First-principles data

formula, space group, case, method, remark, result, experimental value
Ca₂TaPt₄Si₃, P-4m2, -, HSE06 hybrid DFT, -, incompressibility 147 GPa, -
CsWSO₆, P312, -, DFT-LDA, -, DOS near EF (about ±0.2 eV) 0.237 states/eV per atom, -
SrCu₃InS₄, Ama2, -, AM05, doubtful: it includes the strain energy of another functional's geometry, formation energy per atom -0.68 eV per atom, -
discandium trisulfide, Fddd, +2.4% (001) biaxial strain, HSE06 hybrid DFT, -, calculated energy gap 2.00 eV, "unstrained Sc2S3 (Fddd): band gap 2.53 eV (powder, diffuse reflection spectroscopy)"
VMoPt₁₄, Imm2, -, PET-OMat-S (machine-learned potential), -, formation energy per atom -0.15 eV per atom, -
Sc4Hf2TlIn, P4/mmm, -0.75% biaxial strain in the (001) plane, DFT (PBEsol), -, DOS near EF (about ±0.4 eV) 0.996 states/eV per atom; strain energy 0.684 meV atom⁻¹; average in-plane stress (σxx + σyy)/2 (tensile > 0) -0.650 GPa, -
BaCdZn₂, R3m, -, HISS, -, average volume per atom 27.8 A^3/atom, -
Au₂SnSb, Pmc2₁, -, r2SCAN meta-GGA, -, DOS near EF (about ±0.4 eV) 0.405 states/eV per atom, -
chalcopyrite magnesium germanium diarsenide, -, +2.4% (100) biaxial strain, r2SCAN meta-GGA, -, effective mass of electrons 0.09 m_e, -
Ti₂SiC MAX phase, -, -, LAK, doubtful, DOS near EF (about ±0.2 eV) 0.354 states/eV per atom, -
MgZr3C, Pm-3m, -, SCAN, -, reflectance at 589 nm 46.59 %; refractive index at 589 nm 3.611; optical constant k at λ = 589 nm 2.404; refractive index at 193 nm 1.802; optical constant k at λ = 193 nm 2.149, -
TiVGe₄, F222, +2.4% (001) biaxial strain, revTPSS, -, calculated energy gap 0.00 eV, -
KNi2Te2, I4/mmm, -, HSE06 hybrid DFT, doubtful: it relaxed to a cell whose proportions differ from the given one's by over 8%, average volume per atom 23.8 A^3/atom, -
CoGeF₄, C2/c, -, PET-OMat-S (machine-learned potential), -, lowest zone-center optical phonon frequency (negative if imaginary) -118.4 cm^-1, -
In7P4As3, R3m, R3m order with 14% unlike pairs, SevenNet-l3i5 (machine-learned potential), -, energy relative to the R3m ordering with 29% unlike pairs 3.913 meV atom⁻¹, -
Sc4SbTe4, C2/m, -, r2SCAN meta-GGA, -, lattice parameter a 13.81 angstrom; b-axis lattice constant 4.140 angstrom; lattice parameter c 10.19 angstrom; calculated density 5.347 g/cm3; avg. NN distance rNN 2.914 angstrom; lattice parameter β (conventional cell) 120.1 degrees, -
Pd₃Sn, Fm-3m, -, r2SCAN meta-GGA, -, DOS near EF (about ±0.2 eV) 0.401 states/eV per atom; Fermi velocity averaged over the Fermi surface 8.773 10⁵ m/s, -
Mo₄AuGeC₂, P-6m2, -, DFT (PBEsol), -, DOS near EF (about ±0.2 eV) 0.569 states/eV per atom, -
Ni2SiO4, Fd-3m, -, r2SCAN meta-GGA, -, effective mass of electrons 1.27 m_e, -
SrIr₂Si₂, I4/mmm, -3% [100] uniaxial strain, vdW-DF-C09, -, average volume per atom 17.3 A^3/atom, -
ZnGaAlSe₃Te, P1, -, DFT (PBEsol), -, hole eff. mass (directional harmonic avg.) 0.281 m_e, -
HfScIr2, P42/mmc, +3.6% uniaxial strain along [100], DFT (PBEsol), -, average volume per atom 16.8 A^3/atom, -
Os₂Fe₄GaSn, Amm2, -, DFT (PBEsol), -, average volume per atom 13.3 A^3/atom, -
Ca3Hg2AsP3, Cm, -, BEEF-vdW, -, formation energy per atom -0.61 eV per atom, -